1. ScInS₃ (010) surface (Cm), 7.6 Å film: HSE06 calculated band gap 2.53 eV
2. Fe₂B (101) surface (I4/mcm), 6.3 Å film: LDA calculated band gap 0.00 eV [observed: bulk Fe2B (I4/mcm): band gap 0 eV (a metal, no gap)]
3. ZrNi, (010)-cut slab, about 10 Å thick: PBE calculated band gap 0.00 eV
4. ordered In₀.₅Al₀.₅N (010) surface (Pna2₁), 10.0 Å film: HSE06@PBE calculated band gap 2.37 eV [observed: In0.5Al0.5N (alloy, wurtzite, P63mc): optical gap 2.56 eV (film, sputtered on sapphire, degenerate n-type 10^20-10^21 cm-3, Burstein-Moss shifted)]
5. Ca2Au2Pb (P4/mbm), (100) surface, 4.0 Å film: LDA calculated band gap 0.00 eV
6. ScGaGeSiO₇ (P1): HSE06 calculated band gap 5.84 eV
7. ordered Ga₀.₅Al₀.₅N (P-4m2): LDA calculated band gap 2.77 eV
8. α-GeS, two-dimensional crystal, 3 layers: PBE0@PBE calculated band gap 2.60 eV [observed: GeS (Pnma): band gap 1.6 eV (nanostructure, 60 layers, absorption edge)]
9. Sc₃CuS₃Se₂ (P-62m): PBE calculated band gap 1.36 eV
10. BaSnGe₂ (Cmcm): revPBE+D3(BJ) calculated band gap 0.00 eV
11. Mo (110) surface, 8.9 Å film: LDA calculated band gap 0.00 eV [observed: bulk Mo (Im-3m): band gap 0 eV (a metal, no gap)]
12. HfS3 (P21/m), sheet, 1 layer: PBE+D3(BJ) calculated band gap 1.05 eV [observed: bulk HfS3 (ZrSe3 type, P21/m): optical gap 1.95 eV (diffuse reflectance spectroscopy)]